Computed values

Zn5Hg3S6Te2 (P3m1, No. 156) by DFT-r2SCAN → volumetric mass density 5.926 g/cc, average nearest-neighbor distance ⟨d_NN⟩ 2.421 Å, lattice parameter a 4.077 Å, unit-cell parameter c 26.79 Å, ⟨d_NN⟩ (Hg site, 4-fold coordination) 2.570 Å
Sn2Mn2Y (I4/mmm, No. 139) by DFT-PBEsol (remark: not the ground state) → volumetric mass density 7.328 g/cc, average nearest-neighbor distance ⟨d_NN⟩ 2.698 Å, lattice parameter a 4.068 Å, unit-cell parameter c 11.95 Å, ⟨d_NN⟩ (Y site, 8-fold coordination) 3.205 Å
Co2LaAs2 (I4/mmm, No. 139) by DFT-PBEsol → volumetric mass density 8.137 g/cc, average nearest-neighbor distance ⟨d_NN⟩ 2.491 Å, lattice parameter a 4.027 Å, unit-cell parameter c 10.23 Å, ⟨d_NN⟩ (La site, 16-fold coordination) 3.216 Å; vs measured: a = 4.044, c = 10.52 Å (298 K, diffraction)
AlLiSiS4 (I-4, No. 82) by DFT-HSE06 → volumetric mass density 2.119 g/cc, average nearest-neighbor distance ⟨d_NN⟩ 2.191 Å, lattice parameter a 5.688 Å, unit-cell parameter c 9.213 Å, ⟨d_NN⟩ (Li site, 4-fold coordination) 2.454 Å
Co3Zn2B2 (Cmmm) by DFT-PBEsol → volumetric mass density 8.165 g/cc, average nearest-neighbor distance ⟨d_NN⟩ 2.097 Å, lattice parameter a 2.952 Å, unit-cell parameter c 2.708 Å, ⟨d_NN⟩ (Zn site, 14-fold coordination) 2.625 Å
NiRe5 (P4/mmm, No. 123) by DFT-PBEsol → volumetric mass density 19.69 g/cc, average nearest-neighbor distance ⟨d_NN⟩ 2.660 Å, lattice parameter a 2.716 Å, unit-cell parameter c 11.32 Å, ⟨d_NN⟩ (Re site, 12-fold coordination) 2.712 Å
AgPd6Hf (Amm2, No. 38) by DFT-r2SCAN → volumetric mass density 12.24 g/cc, average nearest-neighbor distance ⟨d_NN⟩ 2.770 Å, lattice parameter a 7.917 Å, lattice constant b 5.629 Å, unit-cell parameter c 16.90 Å
Ti3Ta (I4/mmm, No. 139) by DFT-r2SCAN → volumetric mass density 7.672 g/cc, average nearest-neighbor distance ⟨d_NN⟩ 2.916 Å, lattice parameter a 4.131 Å, unit-cell parameter c 8.233 Å, ⟨d_NN⟩ (Ti site, 12-fold coordination) 2.918 Å
SnHgCu2Se4 (Amm2, No. 38) by DFT-r2SCAN → volumetric mass density 6.354 g/cc, average nearest-neighbor distance ⟨d_NN⟩ 2.453 Å; vs measured: SnHgCu2Se4 (tetragonal, I-42m): density 6.47 g/cm³ (experimental density)
Pb7Se3Te4 (R-3m, No. 166), R-3m-ordered, unlike-pair fraction 14% by DFT-r2SCAN → volumetric mass density 8.027 g/cc, average nearest-neighbor distance ⟨d_NN⟩ 3.179 Å, lattice parameter a 4.513 Å, unit-cell parameter c 77.31 Å
PbSiAs2 (I-42d) by DFT-r2SCAN → volumetric mass density 6.344 g/cc, average nearest-neighbor distance ⟨d_NN⟩ 2.524 Å, lattice parameter a 6.926 Å, unit-cell parameter c 8.406 Å, ⟨d_NN⟩ (Pb site, 4-fold coordination) 3.041 Å
ZnHg4S4Se (P1) by DFT-HSE06 → volumetric mass density 7.041 g/cc, average nearest-neighbor distance ⟨d_NN⟩ 2.472 Å, lattice parameter a 5.883 Å, lattice constant b 7.178 Å, unit-cell parameter c 7.194 Å, ⟨d_NN⟩ (Hg site, 4-fold coordination) 2.586 Å